| crystal | symmetry | system | method | cell volume per atom [Å³/atom] | expt. |
|---|---|---|---|---|---|
| monoclinic ordered Hf0.25Zr0.75C | C2/m, #12 | - | PBE | 12.9 | - |
| trigonal VWS3Te | P3m1, #156 | - | PBE+D3(BJ) | 18.3 | - |
| alpha′-CoFe | - | -1% biaxial strain in the (001) plane | PBEsol | 10.9 | unstrained CoFe (Pm-3m): volume 11.66 Å³/atom (diffraction) |
| tetragonal ordered Sc0.5In0.5N | I4_1/amd, #141 | at 10 GPa | SevenNet-0+D3(BJ) (machine-learned potential) | 11.4 | - |
| orthorhombic NbTa5IrPt | Pmm2, #25 | - | PET-MAD-S 1.6 (machine-learned potential) | 16.9 | - |
| trigonal Ga2AlN2As | P3m1, #156 | - | PBE | 14.8 | - |
| tetragonal NbNi2Zn | P4/mmm, #123 | - | PBE | 13.3 | - |
| cubic NiCu | Pm-3m, #221 | - | WC | 10.9 | - |